compound  symmetry  system  method  result  measured
Hf3V5Zn2  Amm2  -  PET-OMat-S (machine-learned potential)  B0 113 GPa  -
InGa2Sb3N6  Amm2  cell parameters taken from InGa2Al3N6  r2SCAN-L  DOS near EF (about ±0.4 eV) 0.212 states/eV per atom  -
ScOF  R-3m  -  r2SCAN  volume 11 Å³/atom  ScOF (P21/c): volume = 11.46 Å³/atom (diffraction)
rocksalt ScSb  -  -  HSE06  volume 25 Å³/atom  volume = 25.05 Å³/atom (diffraction)